Simulation summary

According to r2SCAN+D4, LiB28N28 (P-1) has a formation energy of -1.35 eV per atom.
When CeSiO4 (I41/amd) is measured, the formation enthalpy is -1972 kJ/mol (powder, 298 K, oxide melt solution calorimetry). According to r2SCAN meta-GGA, stetindite (CeSiO4) has a formation energy of -3.35 eV per atom.
At the r2SCAN meta-GGA level, V2MoO7 (Pa-3) shows a formation energy of -2.39 eV per atom.
At the r2SCAN+rVV10 level, LiGa2AsS2 (I-4m2) shows a formation energy of -0.90 eV per atom.
At the r2SCAN+rVV10 level, BaAcAgTe3 (Pnma) shows a formation energy of -1.56 eV per atom.
As measured, PbO (phase not stated) has a formation enthalpy of -217.86 kJ/mol (298 K). At the r2SCAN meta-GGA level, PbO (P213) shows a formation energy of -1.19 eV per atom.
Experiment gives TlCu2Te2 (I4/mmm) a formation enthalpy of -92.1 kJ/mol (at 298 K, by electromotive force measurements). At the DFT (PBEsol) level, TlCu2Te2 (I4/mmm) shows a formation energy of -0.12 eV per atom.
At the r2SCAN meta-GGA level, YRu2As2 (I4/mmm) shows a formation energy of -0.79 eV per atom.
At the HSE06 hybrid DFT level, LaAc3O3(O2)3 (C2/m) (no spin) shows a formation energy of -2.63 eV per atom.
At the DFT (PBEsol) level, SrCa2BiN (P4/mmm) shows a formation energy of -1.04 eV per atom.
At the r2SCAN+rVV10 level, Ni4Ga3Sb (R3) shows a formation energy of -0.26 eV per atom.
At the r2SCAN meta-GGA level, Ti3PdSb7 (Pnma) shows a formation energy of -0.39 eV per atom.
At the r2SCAN meta-GGA level, Ba3NiRu2O9 (P63/mmc) shows a formation energy of -2.08 eV per atom.
When Ag2S (α, orthorhombic, P21/c) is measured, the formation enthalpy is -32.6 kJ/mol, or -0.113 eV/atom (298 K). At the r2SCAN meta-GGA level, Ag2S (P212121) shows a formation energy of -0.11 eV per atom.
According to r2SCAN meta-GGA, NaSr4GeSe4 (P-4) has a formation energy of -1.89 eV per atom.
According to r2SCAN+rVV10, NaBaInS3 (Cmcm) has a formation energy of -1.40 eV per atom.
At the DFT (PBEsol) level, Li6BaCd2O6 (R-3) shows a formation energy of -1.70 eV per atom.
According to HSE06 hybrid DFT, HoPaO4 (I41/amd) has a formation energy of -3.90 eV per atom.
According to r2SCAN meta-GGA, MgIn6Ti(BO3)8 (R-3) has a formation energy of -2.43 eV per atom.
According to r2SCAN meta-GGA, MoTe (P63/m) (no spin) has a formation energy of -0.26 eV per atom.
According to r2SCAN meta-GGA, ScTiCo2Si2 (P21/m) has a formation energy of -0.76 eV per atom.
According to DFT (PBEsol), Ca15PbHfO3(SeO3)15 (P1) has a formation energy of -1.96 eV per atom.
According to r2SCAN+rVV10, RbK3Lu3HfO7N (Pmn21) has a formation energy of -2.83 eV per atom.
In experiments on ZnSnP2 (I-42d), the formation enthalpy is -86.6 kJ/mol. According to r2SCAN+rVV10, ZnSnP2 (Pna21) has a formation energy of -0.25 eV per atom.